How well do first-principles methods describe CaHCl (P4/nmm)?

### Density
| source | value | notes |
|---|---|---|
| lab | 2.45 g/cm³ | PbClF type, 298 K |
| DFT (PBE) | 2.338 g/cm³ | calculated |

### Volume
| source | value | notes |
|---|---|---|
| lab | 16.96 Å³/atom | diffraction |
| DFT (PBE) | 18.12 Å³/atom | calculated |

### Lattice constant a
| source | value | notes |
|---|---|---|
| lab | 3.851 Å | diffraction |
| lab | 3.843 Å | PbFCl type |
| DFT (PBE) | 3.739 Å | calculated |